{"formula": "Co₂CuIn", "sg": "P3m1", "case": "constrained to the Co₂CuAl lattice", "xc": "DFT-PBE", "density of states within about 0.2 eV of the Fermi level [states/eV per atom]": 0.769, "largest spin moment on one atom [μB]": 1.642, "Drude plasma energy (mean over directions) [eV]": 5.304, "Drude plasma energy (in the basal plane) [eV]": 5.364, "Drude plasma energy (along c) [eV]": 5.181, "resistivity times mean free path, ρλ (mean over directions) [10⁻¹⁶ Ω m²]": 9.154}
{"formula": "SrAgSF", "sg": "P4/nmm", "case": "uniaxial strain ε = -1.2% along [001]", "xc": "DFT-PBEsol", "lowest optical phonon at the zone centre (negative if imaginary) [cm⁻¹]": 40.71}
{"formula": "KScF₄", "sg": "I4̄m2", "xc": "DFT-PBEsol", "formation energy [eV per atom]": -3.45}
{"formula": "Fe5PtNi4", "sg": "P4/mmm", "case": "+5.4% shear strain between [100] and [001]", "xc": "DFT-PBE", "theoretical band gap [eV]": 0.00}
{"formula": "wurtzite GaP", "sg": "P6₃mc", "xc": "DFT (r2SCAN)", "volume [Å³ per atom]": 20.3, "experiment": "GaP (F-43m): volume = 20.24 Å³/atom (diffraction)"}
{"formula": "SiC", "sg": "Cm", "xc": "TPSS", "density of states within about 0.2 eV of the Fermi level [states/eV per atom]": 0.109}
{"formula": "W₂Mo₂BP", "sg": "P2₁", "case": "+1.5% strain along the [100] axis, no transverse cell relaxation", "xc": "optB86b-vdW", "density of states within about 0.4 eV of the Fermi level [states/eV per atom]": 0.563}
{"formula": "In₄CN₃", "sg": "Pm3̄m", "xc": "TPSS", "formation energy [eV per atom]": 0.52}
{"formula": "ordered Si₀.₅Ge₂.₅N₄", "sg": "Pm", "xc": "hybrid DFT (HSE06)", "theoretical band gap [eV]": 4.12}
{"formula": "Ge4NF4Cl", "case": "sheet", "xc": "DFT-PBEsol", "remark": "doubtful", "ionization energy [eV]": 5.30}
{"formula": "Sr4Hf3O10", "sg": "I4/mmm", "xc": "HSE03", "theoretical smallest direct gap [eV]": 5.241}
{"formula": "Si₂CO₆", "sg": "C2", "case": "(001) plane strained biaxially by -1%", "xc": "DFT (LDA)", "lattice constant a [Å]": 7.398, "lattice constant b [Å]": 4.754, "lattice constant c [Å]": 5.073, "density [g/cm³]": 3.057, "mean distance to the nearest neighbour [Å]": 1.478, "shortest distance from O to its first shell of neighbours [Å]": 1.375}
{"formula": "ordered WSe₁.₇₅Te₀.₂₅", "sg": "P3m1", "case": "(0001) plane strained biaxially by +3%", "xc": "PBE+D3(BJ)", "electron effective mass [electron masses]": 0.45}
{"formula": "InP", "case": "(001) plane strained biaxially by +1%", "xc": "PET-OMAD-S+D3(BJ) (machine-learned potential)", "lowest optical phonon at the zone centre (negative if imaginary) [cm⁻¹]": 302.5}
{"formula": "β-Ge₃N₄", "sg": "P6₃/m", "case": "input structure in space group P63/m", "xc": "optB86b-vdW", "remark": "doubtful: it includes the strain energy of another functional's geometry", "energy relative to the I-43d structure [meV/atom]": -30.52}
{"formula": "NbWS₃Se", "sg": "P3m1", "case": "(0001) in-plane biaxial strain of -2.4%, no out-of-plane cell relaxation", "xc": "PBE+D3(BJ)", "mean distance to the nearest neighbour [Å]": 2.440, "shortest distance from S to its first shell of neighbours [Å]": 2.400, "longest distance from S to its first shell of neighbours [Å]": 2.440}
{"formula": "Mn₄Ir₃RhSi₄", "sg": "Pm", "xc": "DFT-PBE", "magnetic moment [μB per atom]": 1.17}
{"formula": "SnPtSe₄", "sg": "C2/m", "xc": "DFT-PBE", "density of states at the Fermi level [states/eV per atom]": 0.111}
{"formula": "ordered Ta₀.₇₅Nb₀.₂₅NO", "sg": "Cm", "xc": "rSCAN", "remark": "doubtful: it includes the strain energy of another functional's geometry", "formation energy [eV per atom]": -2.11}
{"formula": "δ-AuSn", "sg": "P6₃/mmc", "case": "uniaxial strain ε = +2% along [11̄00]", "xc": "DFT-PBEsol", "volume [Å³ per atom]": 23.3, "experiment": "unstrained AuSn (P63/mmc): volume = 22.35 Å³/atom (diffraction)"}
{"formula": "CsO₃Cl", "sg": "Pnma", "xc": "DFT-PBEsol", "static dielectric constant": 5.0}
{"formula": "MgNiH₂", "sg": "P4/mmm", "case": "(001) plane strained biaxially by +3%", "xc": "PET-OMAD-S (machine-learned potential)", "volume [Å³ per atom]": 8.5}
{"formula": "GaAlAs2", "sg": "P3m1", "xc": "PET-OMat-S (machine-learned potential)", "volume [Å³ per atom]": 23.7}
{"formula": "baddeleyite-type TaNO", "case": "(001) plane strained biaxially by -4.5%", "xc": "DFT-PBE", "hole mass (harmonic mean over directions) [m_e]": 1.374, "energy relative to the unstrained cell [meV/atom]": 79.40, "mean in-plane stress, positive in tension [GPa]": -26.84}
{"formula": "NaLaPb₂O₆", "sg": "I4̄2m", "case": "constrained to the NaLaTi₂O₆ lattice", "xc": "DFT-PBE", "theoretical smallest direct gap [eV]": 0.863}
{"formula": "Ru4GeSi", "sg": "P-6m2", "case": "at 6 GPa", "xc": "DFT (r2SCAN)", "density of states within about 0.2 eV of the Fermi level [states/eV per atom]": 1.303}
{"formula": "Sc₆AlN₇", "sg": "C2/m", "xc": "SevenNet-l3i5 (machine-learned potential)", "shear modulus (Hill average) [GPa]": 136.8, "Young's modulus (Hill average) [GPa]": 335.4, "Poisson's ratio (Hill average)": 0.226, "longitudinal speed of sound in a polycrystal [km/s]": 9.582, "transverse speed of sound in a polycrystal [km/s]": 5.704, "elastic Debye temperature [K]": 841.9}
{"formula": "CoSb₂", "sg": "Pa3̄", "xc": "DFT (r2SCAN)", "density of states within about 0.4 eV of the Fermi level [states/eV per atom]": 0.861}
{"formula": "GeSi₅", "sg": "C2/m", "case": "uniaxial strain ε = -3% along [010]", "xc": "GFN1-xTB (tight binding)", "energy relative to the unstrained cell [meV/atom]": 7.996, "uniaxial stress, positive in tension [GPa]": -3.885}
{"formula": "Hg2SSe", "sg": "P-4m2", "xc": "DFT-PBEsol", "shear modulus (Hill average) [GPa]": 14.30, "Young's modulus (Hill average) [GPa]": 39.50, "elastic constant C11 [GPa]": 81.05, "elastic constant C12 [GPa]": 35.03, "elastic constant C13 [GPa]": 50.22, "elastic constant C33 [GPa]": 65.87}
{"formula": "CdHgTe2", "sg": "P3m1", "case": "-1% uniaxial strain along [11-20]", "xc": "DFT (r2SCAN)", "energy relative to the unstrained cell [meV/atom]": 0.461, "uniaxial stress, positive in tension [GPa]": -0.391}
{"formula": "HfSiO₄", "sg": "P6̄m2", "xc": "hybrid DFT (HSE06)", "theoretical smallest direct gap [eV]": 6.321}